delafossite AgInO$_2$ [R$\bar{3}$m, #166], +0.8% biaxial strain in the (11-20) plane
functional: WC
theoretical smallest direct gap: 0.925 eV
measured: unstrained AgInO2 (3-layer polytype, R-3m): smallest direct gap = 3.0 eV (powder, diffuse reflectance)

BaSrCd$_2$O$_2$S$_2$ [P3m1, #156]
functional: LDA+U
hole mass (harmonic mean over directions): 0.507 m_e

ScAgZnAl [F$\bar{4}$3m, #216]
functional: hybrid DFT (HSE06)
formation energy: -0.3 eV/atom

Mo3GeSi2 [P4/mmm]
functional: DFT-PBEsol
lowest optical phonon at the zone centre (negative if imaginary): 64.00 cm⁻¹